DFT results

formula  symmetry  system  method  remark  result  experimental value
LuAl2Si2  P-3m1  -1.6% biaxial strain in the (0001) plane  DFT-r2SCAN  -  unit-cell parameter a 4.097 angstrom; c-axis lattice parameter 6.475 angstrom; ρ 5.030 g/cm^3; average nearest-neighbor distance 2.542 angstrom; minimum distance from Si to its nearest neighbors 2.459 angstrom; distance from Si to its farthest first-shell neighbor 2.525 angstrom  -
tetragonal ordered Ge₀.₅Si₀.₅O₂  I4₁md, No. 109  +2% uniaxial strain along [110]  evGW@r2SCAN  -  calculated bandgap energy 6.7 eV  -
monoclinic Y₆AsPSe₄  C2/m, No. 12  -  DFT-HSE06  -  calculated bandgap energy 0.0 eV  -
rhombohedral AlLiS₂  R3̄m, No. 166  -  B1WC  without LO-TO splitting  highest Γ-point phonon frequency 619 1/cm  -
monoclinic Mo₂Ta₂CN₃  Pm, No. 6  -  DFT-r2SCAN  -  D(E) averaged from about 0.2 eV below to about 0.2 eV above E_F 0.254 states/eV per atom  -
trigonal OsMn₂C₆As₆  P3̄1m, No. 162  -  DFT-PBEsol  without LO-TO splitting  highest Γ-point phonon frequency 1088 1/cm  -
Be2GePbP4  I-4  -  MACE-MPA-0 (machine-learned potential)  -  V/N 19 A^3/atom  -
cubic ZnS₂  Pa3̄, No. 205  -  PET-OMat-S (machine-learned potential)  -  V/N 18 A^3/atom  -
tetragonal SnNa₂BeS₄  I4̄, No. 82  -  DFT-HSE06  -  calculated min. direct gap 3.446 eV  -
orthorhombic GaTi₅  Cmmm, No. 65  +2% uniaxial strain along [001]  DFT-PBEsol  -  lowest optical-branch frequency at the BZ center (negative for an imaginary mode) 155.6 1/cm  -
tetragonal Sc₃BC₃  P4/mmm, No. 123  -  MS-B86bl  -  E_f -0.6 eV per atom  -
cubic BiNaKRb  F4̄3m, No. 216  -  DFT-PBEsol  -  G_VRH 7.41 GPa; polycrystalline Young's modulus (Hill) 19.06 GPa; elastic stiffness c11 23.16 GPa; elastic stiffness c12 10.71 GPa; elastic stiffness c44 8.32 GPa; Hill-averaged Poisson ratio 0.286  -
monoclinic InLaSe₂  P2₁, No. 4  -  r2SCAN+D3(BJ)  -  direction-averaged hole mass m_h (harmonic mean) 0.353 mₑ  -
NaAuF2  P63/mmc  -  TASK  -  average electron effective mass 0.90 mₑ  -
monoclinic RbCsH₂S₂  Pm, No. 6  -  PET-OMat-S (machine-learned potential)  without LO-TO splitting  highest Γ-point phonon frequency 2599 1/cm  -
tetragonal MoSi  P4/nmm, No. 129  -  DFT-r2SCAN  -  elastic stiffness c33 433.4 GPa; elastic stiffness c44 199.7 GPa; Hill-averaged Poisson ratio 0.223; v_L (polycrystal) 7.757 km s⁻¹; polycrystalline shear wave velocity 4.632 km s⁻¹; Debye temperature derived from elastic moduli 633.9 K  -
monoclinic CdSbS₂Br  C2/m, No. 12  -  PET-OMat-S+D3(BJ) (machine-learned potential)  -  V/N 24 A^3/atom  volume = 24.56 Å³/atom (293 K, diffraction)
triclinic C₄F₁₂P₂  P1̄, No. 2  at 1.5 GPa  rVV10  -  lowest optical-branch frequency at the BZ center (negative for an imaginary mode) 36.54 1/cm  -
D022 NbPd3  I4/mmm  -0.5% biaxial strain in the (110) plane  r2SCAN-L  -  V/N 15 A^3/atom  unstrained NbPd3 (I4/mmm): volume = 15.01 Å³/atom (diffraction)
orthorhombic Pb₃BaS₄  Cmmm, No. 65  +1.6% uniaxial strain along [010], other dimensions held  PET-MAD-S 1.6 (machine-learned potential)  -  E(ε) − E(0) 2.539 meV per atom; stress along the uniaxial loading direction (positive for tension) 1.753 GPa  -
InAl3P3As  Amm2  at 1 GPa  DFT-PBEsol  -  V/N 22 A^3/atom  -
monoclinic SnGe₃SeTe₃  Pm, No. 6  -  r2SCAN+rVV10  -  direction-averaged hole mass m_h (harmonic mean) 0.230 mₑ  -
trigonal MgRbSbI₆  P312, No. 149  -  BEEF-vdW  -  lowest optical-branch frequency at the BZ center (negative for an imaginary mode) 23.16 1/cm  -
CoNiHg2  P4/mmm  -  HISS  not the ground state; without LO-TO splitting  highest Γ-point phonon frequency 176 1/cm  -
triclinic YLaO₄  P1, No. 1  -  MACE-MPA-0 (machine-learned potential)  -  bulk elastic modulus 101 GPa  -
AgZnVO4  I-4  +1.6% biaxial strain in the (100) plane, other dimensions held  DFT-HSE06  without LO-TO splitting  highest Γ-point phonon frequency 884 1/cm  -
orthorhombic Fe₆MoCr₂Si₃  Immm, No. 71  -  optPBE-vdW  doubtful: it includes the strain energy of another functional's geometry  energy of mixing ΔE_mix (reference states: CrFe₂Si and MoFe₂Si, both in space group Fm3̄m) 2.863 meV per atom  -
trigonal Zn₃MgSe₃Te  P3m1, No. 156  -  PET-OMAD-S (machine-learned potential)  -  elastic stiffness c44 17.26 GPa; Hill-averaged Poisson ratio 0.325; v_L (polycrystal) 4.092 km s⁻¹; polycrystalline shear wave velocity 2.084 km s⁻¹; Debye temperature derived from elastic moduli 238.7 K  -
tetragonal Ir₂WTiY  I4̄m2, No. 119  -  DFT (LDA)  -  D(E) averaged from about 0.2 eV below to about 0.2 eV above E_F 0.659 states/eV per atom  -
tetragonal GaSr₂O₃H  I4mm, No. 107  -  r2SCAN+D3(BJ)  -  one-third of the trace of the high-frequency dielectric tensor 3.772; long-wavelength index of refraction (isotropic average) 1.942; n_e − n_o -0.004  -
rhombohedral ordered Sn₀.₂₅Si₀.₂₅Ge₀.₅  R3m, No. 160  -1.5% biaxial strain in the (0001) plane  GFN1-xTB (tight binding)  -  V/N 25 A^3/atom  -
tetragonal GaZn₂CuS₄  I4̄2m, No. 121  -  MN15  -  calculated bandgap energy 4.3 eV  -